| compound | space group | system | lab value | functional | remark | result |
|---|---|---|---|---|---|---|
| GaBP2 | P3m1 | - | - | HSE06@PBE | - | calculated smallest direct gap 1.860 eV |
| Al2PAs | P-4m2 | (001) in-plane biaxial strain of +2%, no out-of-plane cell relaxation | - | WC | - | hole mass (harmonic mean over directions) 0.268 m_e |
| SiGe | P-3m1 | +2.4% uniaxial deformation along [0001] | - | r2SCAN | - | energy relative to the unstrained cell 7.113 meV/atom; uniaxial stress, positive in tension 4.465 GPa |
| hcp Cd | - | 1 GPa | - | PBEsol | - | density of states within about 0.2 eV of the Fermi level 0.213 states/eV per atom; mean Fermi velocity 14.44 10⁵ m/s |
| half-Heusler TiCoSb | - | under biaxial strain of +1.2% in the (001) plane | - | PBEsol | - | energy relative to the unstrained cell 4.314 meV/atom; mean in-plane stress, positive in tension 3.656 GPa |
| YCdPb | F-43m | - | - | PBEsol | - | formation energy -0.18 eV/atom |
| Ta3NbC2 | P3m1 | - | - | PET-MAD-S 1.6 (machine-learned potential) | - | volume 13.9 Å³/atom |
| NiAs-type SnCu | P6_3/mmc | 6 GPa | - | r2SCAN | - | resistivity times mean free path, ρλ (in the basal plane) 8.727 10⁻¹⁶ Ω m²; resistivity times mean free path, ρλ (along c) 10.40 10⁻¹⁶ Ω m² |
| ScCuSn | F-43m | - | - | PBEsol | - | calculated band gap 0.00 eV |
| NiAs-type LaI | - | - | volume = 32.46 Å³/atom (diffraction) | r2SCAN | - | volume 33.5 Å³/atom |
| TaTiAl2 | P4/mmm | 1 + 1 superlattice | - | PET-OMat-S (machine-learned potential) | - | elastic constant C44 113.5 GPa; Poisson's ratio (Hill average) 0.273; longitudinal speed of sound in a polycrystal 5.574 km/s; transverse speed of sound in a polycrystal 3.114 km/s; elastic Debye temperature 405.2 K |
| wurtzite ZnO | P63mc | - | highest zone-centre phonon = 551.7 cm⁻¹ (single crystal, 10 K, inelastic neutron scattering) | PET-OMAD-S (machine-learned potential) | without LO-TO splitting | highest zone-center phonon 524 cm-1 |
| HfWC2 | P-3m1 | - | - | PBEsol | - | resistivity at 300 K 55.9 μΩ cm |
| Ga3BAs4 | P-43m | - | - | PBEsol | - | volume 20.4 Å³/atom |
| fcc La | Fm-3m | - | C11 = 34.5 GPa (fcc, single crystal, 298 K, metastable fcc phase), C12 = 20.4 GPa (fcc, single crystal, 298 K, metastable fcc phase); La (4-layer polytype, P63/mmc): Young's modulus = 36.6 GPa (CRC handbook value); La (dhcp, P63/mmc): shear modulus = 14.9 GPa | r2SCAN | - | density of states within about 0.2 eV of the Fermi level 1.812 states/eV per atom; mean Fermi velocity 4.133 10⁵ m/s; shear modulus (Hill average) 10.35 GPa; Young's modulus (Hill average) 26.90 GPa; elastic constant C11 30.65 GPa; elastic constant C12 18.21 GPa |
| ZnSe | - | 1.5 GPa | ZnSe (cubic, F-43m) at ambient pressure: electron mass = 0.17 m_e | mBJ | - | electron effective mass 0.19 m_e |